Simulation summary

* YRu2Ga3 (P6/mmm): r2SCAN phonon contribution to the basal-plane electrical resistivity at 300 K 89.24 uOhm cm, c-axis ρ_e-ph at 300 K 54.24 uOhm cm, electron-phonon mass enhancement parameter λ 1.038, mean free path of electrons at 300 K 2.688 nm
* Ge₂HfO₄ (P4₂/mbc, no. 135): r2SCAN atomic volume 15.6 Å³ per atom
* Mn₂Mg₂SeTe₃ (P4̄m2, no. 115): AM05 (remark: not the ground state) largest local spin magnetic moment μ_spin 4.299 μ_B
* Ni₅Pt (P6̄m2, no. 187): WC magnetic moment per atom 0.59 μB/atom
* AlAgSe₂ (P3m1, no. 156), uniaxial [11̄00] strain of +0.75%: PBEsol frequency of the lowest Γ-point optical mode (negative values denote imaginary frequencies) 51.97 cm^-1
* In₄NP₂As (P4̄m2, no. 115): WC (remark: doubtful: it includes the strain energy of another functional's geometry) E_form -0.05 eV per atom
* Sn₅SrTe₆ (C2/m, no. 12): mTASK (remark: doubtful) conduction-band effective mass 0.14 m₀
* MoNb₃S₅Se₃ (P3m1, no. 156): PBEsol near-Fermi-level density of states (DOS, window half-width ≈ 0.4 eV) 0.553 states/eV per atom
* LiK₂Sb (R3m, no. 160): PBEsol frequency of the lowest Γ-point optical mode (negative values denote imaginary frequencies) 89.81 cm^-1
* Pt₅Ta (C2/m, no. 12), (001) biaxial strain, ε = +3%: HSE06 theoretical band gap 0.00 eV
* CsSbS₂ (R3m, no. 160): PBEsol+D3(BJ) atomic volume 27.2 Å³ per atom; vs expt.: CsSbS2 (P21/c): volume = 32.64 Å³/atom (diffraction)
* Cd₅MgS₆ (Cm, no. 8), (010) biaxial strain, ε = -2.4%: PET-MAD-S 1.6+D3(BJ) (machine-learned potential) E(ε) − E(0) 7.138 meV per atom, mean in-plane normal stress in the tension-positive convention -1.917 GPa
* PbSnSi (P3̄m1, no. 164): HSE06 bulk modulus B 44 GPa
* HfSi₄C₅ (Cm, no. 8): HSE06 E_form 0.61 eV per atom
* zinc-blende AlP (F4̄3m, no. 216), +1% (110) biaxial strain, out-of-plane dimension fixed: SevenNet-0 (machine-learned potential) E(ε) − E(0) 2.526 meV per atom, mean in-plane normal stress in the tension-positive convention 1.918 GPa
* ScCo2Sn (Fm-3m): PBEsol+DMFT largest screened d-shell local moment in the paramagnetic phase 0.494 μ_B, largest instantaneous d-electron local moment 1.436 μ_B, ratio of the quasiparticle effective mass to the band mass 2.074